Simulation summary

HSE06 run on tetragonal perovskite CaMnO3 finished: theoretical band gap = 2.09 eV; vs experiment: CaMnO3 (Pnma): band gap = 1.55 eV (onset of optical conductivity)